Computed values

At the rev-vdW-DF2 level, AgCoP (space group #216) (in the unit cell of RhCoP) shows a magnetic moment of 0.00 μB per atom.
At the hybrid DFT (HSE06) level, Ca2MnN2 (space group C2/m) shows a magnetic moment of 0.00 μB per atom.
At the HSEsol level, half-Heusler DyPdBi (remark: not the ground state) shows a magnetic moment of 1.66 μB per atom.
According to DFT (r2SCAN), Ni5Sn (space group Cmmm) has a magnetic moment of 0.33 μB per atom.
According to hybrid DFT (HSE06), CoNiCu (space group I4mm) has a magnetic moment of 0.90 μB per atom.
According to LDA (VWN), RuNiPt2 (space group #225) (in the unit cell of RuNiAl2) has a magnetic moment of 0.32 μB per atom.
At the hybrid DFT (HSE06) level, Zr2VSi2Ge (space group #65) shows a magnetic moment of 0.16 μB per atom.
At the DFT (LDA) level, MnSi2 (space group #181) (in the unit cell of VSi2) shows a magnetic moment of 0.34 μB per atom.
According to DFT (LDA), ZrCo2As2 (space group #139) has a magnetic moment of 0.22 μB per atom.
When unstrained SrRuO3 (orthorhombic perovskite, Pnma) is measured, the saturation moment per atom is 0.28 μB. According to mBEEF, tetragonal SrRuO3 (space group #140) ([001] axis strained by +2%, remaining dimensions unchanged) has a magnetic moment of 0.40 μB per atom.
Experimentally, MnCoNiSn (F-43m) has a saturation moment per atom of 1.2 μB (5 K, magnetisation isotherm to 50 kOe). According to DFT (LDA), quaternary Heusler MnCoNiSn (space group F-43m) has a magnetic moment of 1.09 μB per atom.
Experimentally, Co0.75Mn0.25 (alloy, Fm-3m) has a saturation moment per atom of 0.5 μB (magnetisation). According to LAK, MnCo3 (space group #221) has a magnetic moment of 2.36 μB per atom.
At the DFT (r2SCAN) level, WCoIrRh (space group I-4m2) shows a magnetic moment of 0.47 μB per atom.
According to LDA (VWN), MgSc2Rh (space group #99) (at 6 GPa) has a magnetic moment of 0.00 μB per atom.
According to SCAN, FeCuAl (space group #129) has a magnetic moment of 0.76 μB per atom.
According to HISS, Sb2CrO2S3 (space group #139) has a magnetic moment of 0.27 μB per atom.
At the PBEsol+SOC level, LaFeCo2 (space group #166) shows a magnetic moment of 0.96 μB per atom.
According to LDA+U, CuScBiCrO6 (space group #8) has a magnetic moment of 0.30 μB per atom.
According to DFT (PBEsol), Zr2ScFe3Pt6 (space group #12) has a magnetic moment of 0.54 μB per atom.
At the HISS level, IrCo7 (space group #225) (in the unit cell of IrRh7) (remark: doubtful: the run may have ended in a false, metastable or unconverged electronic or spin state) shows a magnetic moment of 1.94 μB per atom.
According to DFT (PBEsol), YCuMnGe2 (space group #119) (ε_[110] = +0.75%, uniaxial) has a magnetic moment of 0.62 μB per atom.
According to HSEsol, SrRuTeO6 (space group #149) has a magnetic moment of 0.22 μB per atom.
According to optB86b-vdW, TiCo2Al2 (space group #139) (at 4 GPa) has a magnetic moment of 0.49 μB per atom.
At the WC level, InGa3TiSb5 (space group #160) (in the unit cell of InGa3AlSb5) shows a magnetic moment of 0.10 μB per atom.
As measured, Fe0.5Ni0.5 (alloy, Fm-3m) has a saturation moment per atom of 1.56 μB (single crystal, 300 K, disordered, volume magnetization). At the WC level, NiFe (space group #12) shows a magnetic moment of 1.56 μB per atom.
At the vdW-DF2 level, Hg4MnSe2Te3 (space group #44) (remark: not the ground state) shows a magnetic moment of 0.49 μB per atom.
According to DFT (LDA), Y2Mn2FeCoGe4 (space group #21) (remark: doubtful: the result may owe much to the strain of another method's geometry) has a magnetic moment of 0.62 μB per atom.
According to MVS, Sr2FeCuO6 (space group R-3) has a magnetic moment of 0.42 μB per atom.
According to rVV10, HfVSe2Te2 (space group #187) (in the unit cell of HfMoSe2Te2) has a magnetic moment of 0.18 μB per atom.
According to DFT (r2SCAN), NaRuF6 (space group R-3) (-0.5% biaxial strain in the (0001) plane) has a magnetic moment of 0.38 μB per atom.
According to optB88-vdW, TiWS2Te2 (space group #187) (ε_[11-20] = +2%, uniaxial) (remark: doubtful: the cells may be in different spin or electronic states, so their differences needn't come from the stated change) has a magnetic moment of 0.03 μB per atom.
According to DFT (PBEsol), Pd4Ni (space group #139) (ε_[110] = +1%, uniaxial) has a magnetic moment of 0.41 μB per atom.